We ran DFT (PBEsol) on paraelectric LiTaO₃ and found that its volume per atom is 10.6 Å3/atom. Experimentally, LiTaO3 (R3c) has a volume of 10.57 Å³/atom (293 K, diffraction). We ran DFT (PBEsol) on MnP-type WP [Pnma] (+5.4% shear strain between [001] and [100]) and found that its DOS within ~0.2 eV of EF is 0.414 states/eV per atom, its strain energy Es is 24.36 meV atom⁻¹ and its stress in shear is 9.865 GPa. We ran hybrid DFT (HSE06) on tetragonal HfO₂ (shear strain of +1.5% between the [001] and [110] directions) and found that its calculated minimum direct band gap is 6.457 eV, its strain energy Es is 0.177 meV atom⁻¹ and its stress in shear is 0.346 GPa. Measurements on unstrained HfO2 (monoclinic, P21/c) find a smallest direct gap of 5.61 eV (powder, 300 K, diffuse reflectance). When MnPd4Pt [C2/m] (+3% biaxial strain in the (001) plane) is calculated with mTASK, the DOS within ~0.4 eV of EF is 0.909 states/eV per atom and the largest local spin magnetic moment μ_spin is 4.449 Bohr magnetons. When Ti₂V₃N₅ [P-6m2] is calculated with PBEsol+DMFT, the largest long-lived d-shell local moment in the paramagnetic state is 0.204 Bohr magnetons, the highest instantaneous on-site magnetic moment of the d electrons is 1.671 Bohr magnetons and the quasiparticle mass enhancement is 1.259. When ordered In₀.₂Ga₀.₄Al₀.₄P [C222₁] is calculated with hybrid DFT (HSE06), the E_form is -0.55 eV atom⁻¹. When Ce4IrSeS2 [P2/m] is calculated with MACE-MPA-0 (machine-learned potential), the volume per atom is 24.6 Å3/atom. When FeIr₄In₃ [P4/mmm] is calculated with WC, the DOS within ~0.2 eV of EF is 0.450 states/eV per atom, the spin polarization near the Fermi level is -23.83 % and the largest local spin magnetic moment μ_spin is 3.196 Bohr magnetons. We ran DFT (r2SCAN) on Ce2CuRuSi2 [P-4m2] (remark: doubtful: the cell isn't fully relaxed) and found that its calculated band gap Eg is 0.00 eV. We ran DFT (r2SCAN) on a two-dimensional (2D) nanosheet of Tl₃Ga₃Se₄Te₂ and found that its nearest-neighbor distance averaged over all atoms is 2.582 Å, its thickness between the outermost atoms is 5.737 Å, its cell parameter a is 4.019 Å, its unit-cell edge length b is 21.11 Å and its mean bond length between the Tl site and its 4 nearest neighbours is 2.793 Å. When NiPd₃Au₃Al [C222] is calculated with DFT (PBEsol) (remark: doubtful), the DOS within ~0.4 eV of EF is 0.522 states/eV per atom. We ran rev-vdW-DF2 on TiSe2 [R-3m] and found that its DOS within ~0.2 eV of EF is 0.327 states/eV per atom.